{"compound": "Ag2TaNbO6", "space_group": "R-3", "method": "PBEsol", "elastic Debye temperature [K]": 423.7}
{"compound": "TiZrS4", "space_group": "P-3m1", "system": "-1.2% biaxial strain in the (0001) plane", "method": "r²SCAN+D3(BJ)", "calculated band gap [eV]": 0.5}
{"compound": "C", "space_group": "Fd-3m", "method": "PBEsol", "volume [Å³ per atom]": 6, "expt.": "volume = 5.67 Å³/atom (323 K, diffraction)"}
{"compound": "GaAlNSb", "space_group": "Pmm2", "method": "PBE", "density of states within about 0.2 eV of the Fermi level [states/eV per atom]": 0.319, "mean Fermi velocity [10⁵ m/s]": 7.133}